DFT results

Compound & Space group & Case & Method & Remark & Result & experiment \\
\hline
rock-salt TiC & Fm-3m & - & r2SCAN & - & density of states within about 0.2 eV of the Fermi energy 0.127 states/eV per atom & - \\
L12 TaCo3 & Pm-3m & +2.4% biaxial strain in the (111) plane & r2SCAN & - & density of states within about 0.2 eV of the Fermi energy 0.734 states/eV per atom; mean magnitude of the group velocity on the Fermi surface 2.835 10⁵ m/s; energy difference ΔE with respect to the unstrained lattice 23.16 meV atom⁻¹; avg. in-plane stress (+ = tension) 12.54 GPa & - \\
La2Au & Fm-3m & - & r²SCAN+SOC & - & density of states within about 0.2 eV of the Fermi energy 1.536 states/eV per atom & - \\
In & I4/mmm & -2% uniaxial strain along [001] & r2SCAN & - & density of states within about 0.2 eV of the Fermi energy 0.421 states/eV per atom; mean magnitude of the group velocity on the Fermi surface 15.68 10⁵ m/s; directionally averaged bare plasma frequency 10.76 eV; basal-plane Drude plasma energy ħω_p 10.65 eV; Drude plasma energy ħω_p along the c axis 10.98 eV; direction-averaged resistivity scaling figure of merit (ρ$_{0λ}$) 7.014 10⁻¹⁶ Ω m² & unstrained In (I4/mmm): plasma energy 10.9 eV (unrestricted Drude plus two-Lorentz fit) \\
platinum nickel silicide (PtNiSi) & P3m1 & under uniaxial strain of +3.6% in the [1-100] direction, other dimensions fixed & PBEsol & - & density of states within about 0.2 eV of the Fermi energy 0.429 states/eV per atom; directionally averaged bare plasma frequency 5.229 eV; direction-averaged resistivity scaling figure of merit (ρ$_{0λ}$) 11.10 10⁻¹⁶ Ω m²; energy difference ΔE with respect to the unstrained lattice 15.67 meV atom⁻¹; uniaxial tensile stress (negative in compression) 10.11 GPa & - \\
ruthenium oxide (RuO$_2$) & P4$_2$/mnm & +3% equibiaxial strain in (110) & PBEsol & - & density of states within about 0.2 eV of the Fermi energy 0.622 states/eV per atom; directionally averaged bare plasma frequency 3.462 eV; direction-averaged resistivity scaling figure of merit (ρ$_{0λ}$) 12.25 10⁻¹⁶ Ω m²; energy difference ΔE with respect to the unstrained lattice 37.02 meV atom⁻¹; avg. in-plane stress (+ = tension) 18.12 GPa & unstrained RuO2 (P42/mnm): plasma energy 5.22 eV (Drude term of Drude-Lorentz fit, bulk) \\
Pd2AuZn3 & P4/mmm & - & HSE06 & - & density of states within about 0.2 eV of the Fermi energy 0.210 states/eV per atom & - \\
Pd4Mg3Al & I4/mmm & - & HISS+SOC & - & density of states within about 0.2 eV of the Fermi energy 0.303 states/eV per atom & - \\
Fe2Co & I4/mmm & at 4 GPa & PBEsol & - & density of states within about 0.2 eV of the Fermi energy 0.580 states/eV per atom; mean magnitude of the group velocity on the Fermi surface 4.303 10⁵ m/s; spin polarization around the Fermi energy -40.34 %; maximum local spin moment 2.600 μB & - \\
V-Os compound V$_2$Os & P-3m1 & - & optB88-vdW & - & density of states within about 0.2 eV of the Fermi energy 0.597 states/eV per atom & - \\
LaInSb$_2$Te$_6$ & Imm2 & - & PBEsol & doubtful & density of states within about 0.2 eV of the Fermi energy 0.381 states/eV per atom & - \\
TiSiCSn & R3m & - & r²SCAN+SOC & - & density of states within about 0.2 eV of the Fermi energy 0.673 states/eV per atom; maximum local spin moment 1.181 μB; maximum magnitude of the site-projected orbital moment 0.021 μB & - \\
magnesium scandium indium silicide (MgScInSi) & Pmmm & lattice parameters set to MgScInAl values & AM05 & - & density of states within about 0.2 eV of the Fermi energy 0.477 states/eV per atom; mean magnitude of the group velocity on the Fermi surface 6.005 10⁵ m/s & - \\
Cr-Tl compound Cr$_2$Tl & I4/mmm & - & PBEsol & - & density of states within about 0.2 eV of the Fermi energy 0.936 states/eV per atom; mean magnitude of the group velocity on the Fermi surface 2.941 10⁵ m/s & - \\
Ti4CO & P2/m & - & PBEsol & - & density of states within about 0.2 eV of the Fermi energy 0.918 states/eV per atom & - \\
strontium aluminum tin germanide (Sr$_3$Al$_2$SnGe) & Imm2 & - & LDA & - & density of states within about 0.2 eV of the Fermi energy 0.318 states/eV per atom & - \\
ScPdAg & Cmcm & +1.5% shear strain between [010] and [100] & HSE12s & - & density of states within about 0.2 eV of the Fermi energy 0.359 states/eV per atom; energy difference ΔE with respect to the unstrained lattice 0.633 meV atom⁻¹; tangential stress 0.787 GPa & - \\
Hf$_2$Au$_2$CuZnAl$_2$ & P-4m2 & - & HSE06 & - & density of states within about 0.2 eV of the Fermi energy 0.290 states/eV per atom & - \\
CuAsSe & P-3m1 & - & r2SCAN & - & density of states within about 0.2 eV of the Fermi energy 0.283 states/eV per atom & - \\
barium yttrium palladium oxide (Ba$_2$YPdO$_6$) & Fm-3m & - & r2SCAN & - & density of states within about 0.2 eV of the Fermi energy 0.857 states/eV per atom & - \\
WRu4Al3 & I4/mmm & - & WC & - & density of states within about 0.2 eV of the Fermi energy 0.346 states/eV per atom & - \\
1T-NbSe2 & P-3m1 & at 4 GPa & rVV10 & - & density of states within about 0.2 eV of the Fermi energy 0.582 states/eV per atom; mean magnitude of the group velocity on the Fermi surface 4.828 10⁵ m/s & - \\
YNi2Al & P63/mmc & on the lattice of ScNi2Al & MS-B86bl & - & density of states within about 0.2 eV of the Fermi energy 0.557 states/eV per atom & - \\
YScTe & P4/nmm & - & optB88-vdW & doubtful: the average over energy may be far from the value at the Fermi level itself, and can even change the other way & density of states within about 0.2 eV of the Fermi energy 0.953 states/eV per atom & - \\
barium yttrium silicide (BaY$_2$Si$_6$) & R-3m & - & r2SCAN & doubtful & density of states within about 0.2 eV of the Fermi energy 0.499 states/eV per atom & - \\
hafnium cobalt nickel silicide (HfCoNiSi$_2$) & I-4m2 & - & r²SCAN+rVV10 & - & density of states within about 0.2 eV of the Fermi energy 0.375 states/eV per atom; spin polarization around the Fermi energy 4.55 %; maximum local spin moment 0.915 μB & - \\
Ti2CuB2 & P4/mbm, #127 & - & LDA & - & density of states within about 0.2 eV of the Fermi energy 0.567 states/eV per atom & - \\
Ba-Al compound BaAl & Pm-3m & - & MS-PBEl & - & density of states within about 0.2 eV of the Fermi energy 0.844 states/eV per atom; mean magnitude of the group velocity on the Fermi surface 4.844 10⁵ m/s & - \\
Sr$_2$IrRuFe$_2$Sn$_4$ & C222 & lattice parameters set to Sr$_2$IrRuFe$_2$Ge$_4$ values & HSE06 & - & density of states within about 0.2 eV of the Fermi energy 0.331 states/eV per atom; spin polarization around the Fermi energy 20.40 %; maximum local spin moment 3.094 μB & - \\
V$_4$SnO$_2$Se & P-6m2 & - & r2SCAN & - & density of states within about 0.2 eV of the Fermi energy 0.433 states/eV per atom & - \\
Mo-Cu compound MoCu$_4$ & R-3m & - & AM05 & - & density of states within about 0.2 eV of the Fermi energy 0.505 states/eV per atom & - \\
Zr-Cu-Ni-Ga compound ZrCu$_2$Ni$_2$Ga & Imm2 & ε$_{biax}$ = +1% in the (001) plane, all other strains zero & r2SCAN & - & density of states within about 0.2 eV of the Fermi energy 0.703 states/eV per atom; energy difference ΔE with respect to the unstrained lattice 2.934 meV atom⁻¹; avg. in-plane stress (+ = tension) 3.444 GPa & - \\